Crystal	Space group	Case	Theory	Remark	Result	lab value
VPd₂Cu	Fmmm	-	DFT (r2SCAN)	-	net magnetization 0.00 μB per atom	-
Zr2TaMn3	P4/mmm	+0.8% uniaxial strain along [001]	SevenNet-l3i5 (machine-learned potential)	-	cell volume per atom 16.2 Å³ per atom	-
NbS₂	-	ultrathin sheet, -1% uniaxial strain in its plane, at right angles to a shortest lattice vector	DFT (r2SCAN)	-	calculated electronic band gap 0.00 eV	-
PtRh₅Al₆	Cmmm	-	PBEsol+DMFT	-	largest long-lived d-shell local moment in the paramagnetic state 0.071 μB; highest instantaneous on-site magnetic moment of the d electrons 1.121 μB; ratio of the quasiparticle effective mass to the band mass 1.067	-
La₂NiSn	Pnma	-	DFT (r2SCAN)	-	density of states N(E) averaged over approximately EF ± 0.4 eV 0.692 states/eV per atom	-
CS₂	P4₂/mnm	-	HSE06+D3	doubtful	hole effective mass (harmonic mean over directions) 1.135 m0	-
CuWS₄	P2/c	at 4 GPa	DFT-PBEsol	-	cell volume per atom 15.8 Å³ per atom	-
Ce2NiGe	P21/m	-	DFT-PBEsol	-	cell volume per atom 21.0 Å³ per atom	-
HfPt	Pmma	-	DFT-PBEsol	-	density of states N(E) averaged over approximately EF ± 0.2 eV 0.822 states/eV per atom; average vF 4.537 10⁵ m/s	-
Na₂CuSnCl₆	R3	at 1 GPa	DFT (r2SCAN)	-	unit-cell parameter a 6.690 Å; lattice constant c 17.90 Å; crystal density 3.166 g/cm³; average nearest-neighbor distance ⟨dNN⟩ 2.537 Å; shortest bond length from Cu to its first coordination sphere 2.441 Å; longest Cu bond length in the first coordination shell 2.497 Å	-
YBiO₄	I4₁/amd	-	hybrid DFT (HSE06)	-	calculated electronic band gap 2.49 eV	-
Hf2Sn3Te10	C2/m	-	PET-MAD-S 1.6 (machine-learned potential)	doubtful: it includes the strain energy of another functional's geometry	enthalpy of formation -0.46 eV atom⁻¹	-
ordered Sn₀.₁₂₅Ge₀.₁₂₅Si₀.₇₅	I4̄	+2.4% biaxial strain in the (100) plane	DFT-PBEsol	-	cell volume per atom 22.5 Å³ per atom	-
PtAu₁₅	P6̄m2	-	hybrid DFT (HSE06)	-	density of states N(E) averaged over approximately EF ± 0.4 eV 0.269 states/eV per atom	-
Be₂SnSiPAs₃	P1	-	hybrid DFT (HSE06)	-	cell volume per atom 19.8 Å³ per atom	-
Mn₂GeAl	P4/mmm	-	DFT (LDA)	-	density of states N(E) averaged over approximately EF ± 0.2 eV 1.035 states/eV per atom; average vF 2.303 10⁵ m/s; DOS spin polarization near EF -79.26 %; maximum site-projected spin moment 1.434 μB	-
Cs₂NaAgF₆	Fm3̄m	-	DFT-PBEsol	-	lowest zone-centre optic mode frequency (negative when imaginary) -72.80 cm⁻¹	-
PtLi8	I4/mmm	-	DFT (r2SCAN)	-	crystal density 2.730 g/cm³	-
TiNb₆Al	Amm2	-	DFT (r2SCAN)	-	density of states N(E) averaged over approximately EF ± 0.2 eV 1.052 states/eV per atom	-
Mg4Pt2GaSn	P-6m2	-	LAK	-	optical reflectance for 589 nm light 49.44 %; n(589 nm) 2.884; extinction coefficient k at 589 nm 2.780; n(193 nm) 1.272; extinction coefficient k at 193 nm 1.727	-
FeC₄O₄	Ibam	-2% uniaxial strain along [100]	hybrid DFT (HSE06)	-	calculated electronic band gap 3.05 eV	-
Zn₆SSe₂Te₃	Pmm2	-	DFT (LDA)	-	hole effective mass (harmonic mean over directions) 0.205 m0	-
Pt₅Ni₇	P2	-	DFT (r2SCAN)	-	density of states N(E) averaged over approximately EF ± 0.4 eV 0.926 states/eV per atom; DOS spin polarization near EF -59.39 %; maximum site-projected spin moment 0.929 μB	-
Ta5Al	Cmmm	-	r2SCAN-L	doubtful: it includes the strain energy of another functional's geometry	enthalpy of formation -0.07 eV atom⁻¹	-
Ga₂InPAs₂	P3m1	-	MACE-MPA-0 (machine-learned potential)	-	cell volume per atom 24.7 Å³ per atom	-
ordered In₀.₇₅Ga₀.₂₅N	R3̄m	at 5 GPa	PET-OMat-S+D3(BJ) (machine-learned potential)	-	cell volume per atom 11.6 Å³ per atom	-
Mn₃B₄	Immm	-1.6% biaxial strain in the (100) plane	MACE-MPA-0 (machine-learned potential)	-	cell volume per atom 7.4 Å³ per atom	unstrained Mn3B4 (Immm): volume = 8.24 Å³/atom (diffraction)
C14H8Fe2N6O4S4	P-1	at 8 GPa	HSE06+D3	-	cell volume per atom 9.9 Å³ per atom	C14H8Fe2N6O4S4 (P-1) at ambient pressure: volume = 12.81 Å³/atom (273 K, diffraction)
C₁₂H₁₀Br₂ZnN₂O₄	P1̄	-	HSE06+D3	-	calculated direct gap Eg,dir 3.390 eV	-
WS₂	P6̄m2	at 2 GPa	LAK	-	calculated direct gap Eg,dir 2.116 eV	WS2 (phase not stated) at ambient pressure: smallest direct gap = 1.93 eV (single crystal, 5 K, exciton transition at K point, optical absorption)
TaW₃Se₈	Pmm2	-	optPBE-vdW	-	enthalpy of formation -0.59 eV atom⁻¹	-
Zr₂SnSSe₅	P3m1	-	r2SCAN50	-	calculated direct gap Eg,dir 3.942 eV	-